Computed values

We ran HSE06 on ZnBe3Se4 in No. 215 and found that its volume per atom is 18.5 Å³/atom.

We ran r2SCAN+rVV10 on ScSnS2Br in No. 62 and found that its volume per atom is 24.6 Å³/atom.

We ran r2SCAN on Ta2Ru3Zn2 in No. 139 and found that its volume per atom is 14.8 Å³/atom.

When NaLiNd7Al3O16 in No. 8 is calculated with r2SCAN, the volume per atom is 12.1 Å³/atom.

When In4TeSe5 in P1 is calculated with r2SCAN, the volume per atom is 28.4 Å³/atom.

We ran HSEsol on Cu7GaAl6O14 in No. 148 and found that its volume per atom is 9.9 Å³/atom.

When RbTaNb2O8 in C2/c is calculated with r2SCAN+rVV10, the volume per atom is 14.0 Å³/atom.

We ran r2SCAN on Ir8ZnGa5As in No. 99 and found that its volume per atom is 14.2 Å³/atom.

We ran r2SCAN on Ni5PtN2 in No. 65 and found that its volume per atom is 10.2 Å³/atom.

We ran r2SCAN on Sc4Zr4In in No. 139 and found that its volume per atom is 23.4 Å³/atom.

We ran HSE06 on LiPb3SiSe4Br3 in No. 147 and found that its volume per atom is 31.7 Å³/atom.

We ran r2SCAN on BaAg2SiS4 in No. 121 and found that its volume per atom is 23.1 Å³/atom.

We ran r2SCAN+rVV10 on (C2H6)(S12) in No. 166 and found that its volume per atom is 19.1 Å³/atom.

We ran r2SCAN+rVV10 on K5(CN2)2(NH2) in Pccn and found that its volume per atom is 16.2 Å³/atom.

We ran r2SCAN+rVV10 on In2Se2S in No. 156 and found that its volume per atom is 25.6 Å³/atom.

When Mo2FeB2 in P4/mbm is calculated with r2SCAN, the volume per atom is 10.5 Å³/atom. In experiments on it, the volume is 10.60 Å³/atom (diffraction).